GLLB-SC predicts that B2 caesium auride has a calculated band gap of 3.0 eV. When it is measured, the band gap is 2.5 eV.
AM05 predicts that α-nickel sulphide (P6$_3$/mmc) (+2.4% biaxial strain in the (0001) plane) has a calculated band gap of 0.0 eV. In the lab, unstrained NiS (hexagonal NiAs-type, low-temperature phase, P63/mmc) shows a band gap of 0.15 eV (single crystal, optical reflectivity).
PBEsol gives InSc$_3$Al$_2$N$_6$ (P3m1) a calculated band gap of 1.7 eV.
AM05 predicts that Hf$_3$Ti$_2$CN$_4$ (R3m) has a calculated band gap of 0.0 eV.
r2SCAN predicts that HfWC$_2$ (R-3m) (+2.4% biaxial strain in the (11-20) plane, other dimensions held) has a calculated band gap of 0.0 eV.
HSE06@PBE predicts that In$_3$AlGaAs$_5$ (Cm) (-1% uniaxial strain along [010]) has a calculated band gap of 0.8 eV.
HSE06@PBE predicts that Zn$_2$PI (R3m) (at 1.5 GPa) has a calculated band gap of 1.9 eV.
r2SCAN predicts that InCu7O4 (P2/m) (+3% biaxial strain in the (100) plane, other dimensions held) has a calculated band gap of 0.5 eV.
HSE06 predicts that an ultrathin sheet of diantimony tritelluride (Sb$_2$Te$_3$) has a calculated band gap of 1.0 eV.
LDA predicts that BeMg3Hg3S7 (R3m) has a calculated band gap of 0.5 eV.
rSCAN predicts that Pt3PdGeSi3 (Pm) has a calculated band gap of 0.0 eV.
PBE+D3 predicts that InGaAs$_2$ (C2) (C2 order) has a calculated band gap of 0.0 eV. In the lab, Ga0.5In0.5As (alloy, F-43m) shows a band gap of 0.75 eV.
PBEsol gives PbSiGe2 (P-4m2) a calculated band gap of 0.0 eV.
PBE predicts that Cu$_3$PSb (Pmm2) has a calculated band gap of 0.0 eV.
PBE0@PBE predicts that CaMg2Sb2 (P-3m1) (-1.2% uniaxial strain along [1-100]) has a calculated band gap of 2.0 eV.
HSE06 gives VTiNbO6 (Cm) (+3% biaxial strain in the (001) plane) a calculated band gap of 2.3 eV.
HSE06 predicts that MgZn$_3$Se$_2$Te$_2$ (P3m1) (+1.6% biaxial strain in the (0001) plane) has a calculated band gap of 1.7 eV.
GW (G0W0 from PBE) gives rock-salt caesium chloride (Fm-3m) (at 3 GPa) a calculated band gap of 7.7 eV. As measured, CsCl (Pm-3m) at ambient pressure has a band gap of 8.2 eV.
LDA predicts that 21R-carborundum (-0.5% uniaxial strain along [0001]) has a calculated band gap of 1.9 eV. Measurements on unstrained SiC (21R, R3m) find a band gap of 2.86 eV (4.2 K, indirect, exciton gap (exciton binding energy not added)).
LDA predicts that Ga$_5$AlN$_4$As$_2$ (P3m1) (+2.25% shear strain between [0001] and [1-100]) has a calculated band gap of 0.0 eV.
HSE06@PBE gives InGaAl2O6 (R3) a calculated band gap of 4.6 eV.
LDA predicts that GaAl$_3$Sb$_4$ (P-4m2) has a calculated band gap of 0.8 eV.
HSE06 predicts that HfTi$_3$O$_8$ (Cmmm) (+1% biaxial strain in the (001) plane, other dimensions held) has a calculated band gap of 3.5 eV.
GW (G0W0 from PBE) gives Sn$_2$GeSiO$_8$ (Cmm2) (+2% biaxial strain in the (001) plane) a calculated band gap of 2.5 eV.
PBE+D3(BJ) gives Pt3S2Se4 (C2/m) a calculated band gap of 0.0 eV.
HSE06 predicts that rhombohedral tetraaluminium tricarbide has a calculated band gap of 2.2 eV. When it is measured, the band gap is 3.0 eV (approximate value).
LDA gives TiSiC$_2$ (R3m) (-2% uniaxial strain along [0001]) a calculated band gap of 1.2 eV.
PBEsol predicts that KGaOSe (Pmm2) has a calculated band gap of 0.0 eV.
PBEsol gives HfZr2N3 (I4/mmm) (+0.8% uniaxial strain along [001]) a calculated band gap of 0.0 eV.
AM05 gives lanthanum cobalt manganese oxide (La$_2$CoMnO$_6$) (Fm-3m) a calculated band gap of 0.0 eV.
HSEsol gives La2GeSiO7 (Cm) a calculated band gap of 5.9 eV.
TPSS gives BaSrZrTiO$_6$ (Pmm2) a calculated band gap of 2.5 eV.